DFT results

In the lab, RuP2 (Pnnm) shows a = 5.117, b = 5.891, c = 2.871 Å (diffraction, on the paper's own axes). marcasite-type RuP2 was studied in r²SCAN, where its a-axis length equals 5.123 Å, its length of lattice vector b equals 5.910 Å and its unit-cell parameter c equals 2.900 Å.

Within PBEsol, TiOCl (Pmmn, #59) is found to have a G (polycrystalline average) of 19.0 GPa, an isotropic Young's modulus of 44.7 GPa, an effective isotropic Poisson ratio of 0.179, an elastic stiffness c11 of 135 GPa, an elastic stiffness c12 of -2.4 GPa and an elastic stiffness c13 of 2.3 GPa.

When ZnBr2 (I41/acd) is measured, the volume is 29.42 Å³/atom (diffraction). Within PET-OMat (a learned potential that was trained on PBE), at its own relaxed structure and not DFT's, ZnBr2 (I41/acd, #142) is found to have a volume per atom of 36.8 Å³ per atom.

Within PBE0, half-Heusler TiNiSn is found to have a computed E_g (direct) of 2.24 eV.

As measured, MgCu2 (Fd-3m) has a = 7.044 Å (cubic). Within MS2, MgCu2 (Fd-3m, #227) is found to have an a-axis length of 6.943 Å.

NdAlGe (I41md, #109) was studied in rev-vdW-DF2, where its longitudinal acoustic velocity (v_L) equals 5.02 km/s, its S-wave velocity V_S equals 3.00 km/s and its characteristic Debye temperature Θ equals 351 K.

Within vdW-DF2, Tl2SnS3 (C2/m) is found to have an E_f of -0.50 eV per atom.

In the lab, SbSI (Pnma) shows a volume of 29.73 Å³/atom (diffraction). Within r²SCAN+D3, paraelectric SbSI is found to have a volume per atom of 30.2 Å³ per atom.

In experiments on RbCuZrSe3 (Cmcm), the band gap is 0.95 eV (diffuse reflectance). RbCuZrSe3 (Cmcm) (on the r2SCAN+rVV10 structure) was studied in B3LYP, where its computed E_g (direct) equals 1.39 eV.

Experimentally, Re2P (Pnma) has a volume of 13.62 Å³/atom (diffraction). Within HSEsol, Re2P (Pnma, #62) is found to have a volume per atom of 13.2 Å³ per atom.

As measured, PdGa (P213) has a = 4.89 Å (FeSi type). Within r²SCAN0, PdGa (P213) is found to have an a-axis length of 4.876 Å.

As measured, HfV2 (Fd-3m) has a C44 of 17 GPa (Laves C15, 200 K). C15 HfV2 was studied in HSEsol, where its elastic stiffness c33 equals 233 GPa, its elastic stiffness c44 equals 52.5 GPa and its elastic stiffness c66 equals 83.9 GPa.